First-principles data

Crystal & Space group & System & Theory & Volume [Å³ per atom] & lab value \\
\hline
TaNb$_3$Ru$_2$Si$_4$ & No. 8 & - & HSE06 & 14.8 & - \\
double perovskite strontium copper tungstate & - & (100) biaxial strain, ε = +1.5% & PBEsol & 12.5 & unstrained Sr2CuWO6 (I4/m): volume 12.40 Å³/atom (diffraction) \\
NiCuAl$_2$ & No. 123 & - & TM & 12.2 & - \\
CrV$_2$S$_4$ & No. 2 & - & PBEsol & 14.3 & - \\